Calculated properties

Ca3Cu3Ga6Sn2Si [C2]; HSE06; calculated electronic band gap 0.0 eV
monoclinic Na₃TaF₈ [C2/c], under biaxial strain of +2% in the (100) plane; B1WC; calculated electronic band gap 6.8 eV
monoclinic CaIn₂SiO₆ [Cc]; HSE06; mean first-shell distance ⟨R⟩ for the In site 2.124 Å
BaSiO3 [R-3m], -0.75% biaxial strain in the (0001) plane; CHGNet 0.3.0 (machine-learned potential); average volume per atom 12 A^3/atom
CsCl-type VRu; HSE06; average volume per atom 13 A^3/atom; vs experimental value: volume 13.37 Å³/atom (diffraction)
MnFeHfGe2 [I-4m2]; HSE06; calculated electronic band gap 0.0 eV
rhombohedral ZnGa₂SnO₆ [R3]; r2SCAN; electron effective mass 0.23 m_e
Sc2FeAl4Si2 [I4/mmm]; r2SCAN; average volume per atom 17 A^3/atom
trigonal Pd₂AsTe₃ [P3̄m1]; SG4; mean density of states in a window of roughly ±0.4 eV centred on EF 0.409 states/eV per atom
tetragonal MoNi₄ [I4/m], uniaxially strained by -0.75% along [110]; r2SCAN; average volume per atom 11 A^3/atom; vs experimental value: unstrained MoNi4 (I4/m): volume 11.66 Å³/atom (diffraction)
rhombohedral Na₃Ag₃As₂ [R3̄m]; PET-OMat-S (machine-learned potential); ΔHf -0.3 eV per atom
tetragonal Pd₄Cu₃Ge [I4/mmm], under biaxial strain of +2.4% in the (001) plane; PBEsol; mean density of states in a window of roughly ±0.2 eV centred on EF 0.331 states/eV per atom; E_strain 8.780 meV atom⁻¹; average in-plane stress (tensile positive) 4.573 GPa
monoclinic SbCl₅ [P2₁/c], 2 GPa; rVV10; hole effective mass (harmonic mean over directions) 2.231 m_e
H4GeNBr3 [R3]; r2SCAN+D3(BJ); energy at which optical absorption first reaches 10 per micrometre 2.647 eV; optical reflectivity at a wavelength of 589 nm 16.27 %; index of refraction n for 589 nm light 2.352; imaginary part of the refractive index at 589 nm 0.022; index of refraction n for 193 nm light 1.858; imaginary part of the refractive index at 193 nm 0.970
orthorhombic SPF₃ [Pnma]; vdW-DF-cx; hole effective mass (harmonic mean over directions) 1.711 m_e
rhombohedral InAl₂C [R3̄m]; PBEsol; lowest ω_opt(Γ) (< 0 if imaginary) 39.15 1/cm
trigonal Mn₆C [P3̄1m]; PBEsol; mean density of states in a window of roughly ±0.2 eV centred on EF 1.012 states/eV per atom; G_VRH 165.5 GPa; Young's modulus (Voigt–Reuss–Hill average) 421.6 GPa; C11 527.8 GPa; C12 189.5 GPa; C13 209.3 GPa
Co3Pd [Pmmn]; AM05; mean density of states in a window of roughly ±0.2 eV centred on EF 0.759 states/eV per atom; electron spin polarization in an energy window around EF -60.68 %; largest on-site spin moment 1.774 Bohr magnetons
rhombohedral K₅CuP₂ [R3̄m]; PBEsol (remark: without LO-TO splitting); highest Γ-point phonon frequency 337 1/cm
Ga6NP4As [P3m1]; r2SCAN; ΔHf -0.4 eV per atom
tetragonal BaCoSn₃ [I4mm], sheared by +1.2% between the [110] and [001] axes; PBEsol; mean density of states in a window of roughly ±0.2 eV centred on EF 0.489 states/eV per atom; E_strain 0.355 meV atom⁻¹; tangential stress 0.387 GPa
pyrolusite (MnO₂); r2SCAN+SOC; largest on-site spin moment 2.682 Bohr magnetons; largest orbital moment magnitude on any atom 0.017 Bohr magnetons; vs experimental value: ordered moment 2.34 μB (for Mn)
monoclinic Au₄AgBi [C2/m]; PBEsol; mean density of states in a window of roughly ±0.2 eV centred on EF 0.282 states/eV per atom
orthorhombic CoRuNi₂ [Pmm2], P4mm-ordered; PBEsol; magnetic moment 0.4 μ_B/atom
tetragonal TiGeO₄ [I4̄]; PBEsol; calculated electronic band gap 3.9 eV
orthorhombic C₂N₂Te₂ [P2₁2₁2₁], 2 GPa; r2SCAN+D3(BJ); average volume per atom 21 A^3/atom
monoclinic Sc₆SnGeSe₄ [C2/m]; SevenNet-l3i5 (machine-learned potential); lowest ω_opt(Γ) (< 0 if imaginary) 62.42 1/cm
normal spinel MgAl₂O₄, uniaxially strained by +1.5% along [111]; HSE06; average volume per atom 10 A^3/atom; vs experimental value: unstrained MgAl2O4 (Fd-3m): volume 9.45 Å³/atom (diffraction)
tetragonal Sc₄In₃N₇ [I4/mmm], under biaxial strain of +0.5% in the (001) plane; rSCAN; calculated electronic band gap 0.9 eV
trigonal Hf₃Zr₂TaN₆ [P3m1]; SOGGA11; mean density of states in a window of roughly ±0.4 eV centred on EF 0.270 states/eV per atom
cubic IrNi₇ [Fm3̄m]; optB88-vdW; ΔHf 0.0 eV per atom
monoclinic PbAs [C2/m]; r2SCAN+rVV10; cell length a 16.55 Å; lattice parameter b 4.304 Å; unit-cell edge length c 10.23 Å; ρ 7.810 g/cm³; mean nearest-neighbour (NN) spacing 2.623 Å; conventional unit-cell parameter β 98.92 °